DFT results

| Compound | Symmetry | System | Functional | Remark | Result | measured |
|---|---|---|---|---|---|---|
| ordered In0.5Ga0.5N | Pmc2_1, No. 26 | (010) surface, t_film = 11.6 Å | LDA | - | ionization energy 5.0 eV | - |
| Mn3 P1 | I-4, No. 82 | - | SevenNet-0 (machine-learned potential) | - | volume 11 Å³/atom | volume 12.13 Å³/atom (diffraction) |
| Ga3N2As | P63mc | neutral Ga vacancy (next to 4 N), 48-atom cell, from the pure elements | optB86b-vdW | doubtful: it includes the strain energy of another functional's geometry | formation energy 1.5 eV | - |
| La1 Mg1 Ni2 Si2 | P-3m1, No. 164 | neutral Mg_{La}, 24-atom supercell | LDA | - | density of states within about 0.4 eV of the Fermi level 0.539 states/eV per atom | - |
| Cd3 Cs1 Li1 O4 | Cm, No. 8 | neutral v_{Cd} (site 3 of 3), 27-atom supercell, referenced to the pure elements | SCAN | doubtful: it includes the strain energy of another functional's geometry | formation energy 4.4 eV | - |
| Ag | Fm-3m | (311) surface, 12.2 Å film | mBEEF | - | work function 4.2 eV | Ag (Fm-3m): work function 4.74 eV |
| Ni1 S6 Ti3 | R-3, No. 148 | Pt_{Ti} (site 2 of 2), 8.33% Pt doping | r2SCAN | - | lattice constant a 5.900 Å; lattice constant c 16.94 Å; mean distance from the doped site to its 6 nearest neighbours 2.439 Å; change in volume per atom 0.627 % | - |
| Mo1 Nb3 W4 | P4mm, No. 99 | - | PBEsol | without LO-TO splitting | highest zone-center phonon frequency 261 cm-1 | - |